Mo3WCr2Pd2N2 (space group Fmmm) by MACE-MPA-0 (machine-learned potential) -> shear modulus (Hill average) 87.25 GPa, Young's modulus (Hill average) 234.9 GPa, highest zone-centre vibration of the computed cell 675.6 cm⁻¹, energy of mixing from Mo2CrPdN and W2CrPdN in the P4/mmm structure 1.696 meV/atom, Poisson's ratio (Hill average) 0.346, longitudinal speed of sound in a polycrystal 6.006 km/s
SrCuSeF (space group P4/nmm), (100) surface, 6.0 Å film by HSE -> calculated smallest direct gap 1.757 eV [observed: SrCuSeF (P4/nmm): optical gap 2.8 eV (at an unstated temperature, by optical transmission, on a film)]
Zr3RhGa5 (space group P-62m), (10-10) surface, 22.9 Å film by r²SCAN+SOC (remark: doubtful: it includes the strain energy of another functional's geometry) -> surface energy 1.53 J/m²
CaSb (space group P63/mmc), (11-20) surface, 14.2 Å film by GAM -> calculated band gap 0.00 eV
ordered W2.5Mo0.5Al (space group P-4m2) by GGA-PBEsol -> bulk modulus 263 GPa
YRh2Sn (space group P4/mmm), Sb dopant on a Sn site (Sb_Sn), 1 in 8 by GGA-PBEsol -> substitution energy 0.31 eV
Ag2Sn2SiGe3Te8 (space group C2/m) by r²SCAN -> energy of formation -0.04 eV per atom
Pt3TeS5, neutral missing S atom (v_S) (site 5 of 5) in a sheet, 27-atom cell by HSE -> height between the outermost atoms 2.883 Å, mean outward shift of the defect site's first shell of neighbours 0.001 Å, largest shift of a host atom 0.036 Å
CrSeI (space group Pmmn), 2D form, 2 layers by rVV10 -> net moment 1.00 μB per atom
Zr2MoCu (space group Fm-3m), neutral H interstitial (H_i), 32-atom cell by r²SCAN+rVV10 -> density of states within about 0.4 eV of the Fermi level 0.676 states/eV per atom
Sc2Co3Pt (space group R-3m), neutral missing Sc atom (v_Sc), 24-atom cell by PBEsol+DMFT -> largest lasting moment of a d shell in the paramagnet 0.455 μB, largest instantaneous moment of a d shell 1.512 μB
In2MnZnF6 (space group Fm-3m), Sb dopant on a Mn site (Sb_Mn), 1 in 4 by HSE (remark: doubtful: the moment doesn't fit the electron count, so bands are partly filled on this k-mesh) -> calculated widest gap near the Fermi level 3.637 eV, calculated gap between filled and empty levels 0.000 eV, net spin moment of the cell 14.75 μB, largest spin moment on one atom 4.470 μB